Simulation summary

Compound & Space group & Case & Theory & Remark & Result & experiment \\
\hline
CdZn$_2$Te$_3$ & P3m1 & V$_\text{Cd}$ (q = 0), 24 atoms/cell & r2SCAN+D4 & doubtful: the moment doesn't fit the electron count, so bands are partly filled on this k-mesh & total spin magnetic moment of the cell 0.778 Bohr magnetons; highest spin magnetic moment among all atomic sites 0.072 Bohr magnetons & - \\
HfZrMo$_2$C$_4$ (0 1 0) & C2/m & 4.7 Å thick film & PET-MAD-S 1.6 (machine-learned potential) & - & surface formation energy 3.18 J m-2 & - \\
Mg & Fm-3m & (311) surface, 5.4 Å film & DFT-PBEsol & doubtful & DOS within ~0.2 eV of E$_F$ 0.723 states/eV per atom & - \\
LaBiS$_3$ & P3m1 & - & HSE06@PBE & - & theoretical smallest valence-to-conduction band gap at the same k-point 2.286 eV & - \\
Rb$_2$LiRhCl$_6$ (10$\bar{1}$0) & P$\bar{3}$m1 & 17.9 Å thick film & BLYP & - & electron affinity χ 3.30 eV & - \\
RuNi$_6$Al$_7$ & P4/mmm & - & MACE-MPA-0 (machine-learned potential) & - & formation energy -0.66 eV/atom & - \\
In$_8$Te$_2$Se$_3$S$_3$ & P3m1 & - & r2SCAN+rVV10 & - & theoretical maximum bandgap in the neighbourhood of the Fermi energy 0.524 eV; theoretical HOMO-LUMO energy gap ΔE$_{HL}$ 0.524 eV & - \\
orthorhombic palladium disulfide & - & atomically thin sheet, number of layers: 2 & DFT-r2SCAN & - & IP 5.43 eV & - \\
3R-calcium disilicide & R$\bar{3}$m & - & revPBE & - & formation energy -0.40 eV/atom & CaSi2 (6-layer polytype, R-3m): formation enthalpy -113.4 kJ/mol (powder, 298 K, Knudsen effusion mass spectrometry and microbalance) \\
GdNiSi (1 0 0) & P4/nmm & 6.0 Å thick film & DFT-PBEsol & - & average nearest-neighbor distance 2.460 Å; geometric slab thickness excluding atomic radii 4.187 Å; shortest interatomic distance 2.283 Å & - \\
RuIr (11$\bar{2}$0) & R$\bar{3}$m & 6.8 Å thick film & revPBE & - & work function Φ 4.33 eV & - \\
Cs$_3$K$_9$Zn$_2$Se$_8$ & Cm & - & PET-OMat-S (machine-learned potential) & - & arithmetic mean of the Voigt and Reuss shear moduli 8.29 GPa; Young's modulus (Voigt–Reuss–Hill average) 21.41 GPa; Γ-point frequency of the computational cell's topmost phonon branch 165.3 cm⁻¹; excess enthalpy over a mechanical mixture of P63mc K$_6$ZnSe$_4$ and P63mc Cs$_6$ZnSe$_4$ 14.99 meV atom⁻¹; VRH Poisson's ratio 0.290; longitudinal sound velocity v$_l$ (polycrystalline) 2.961 km/s & - \\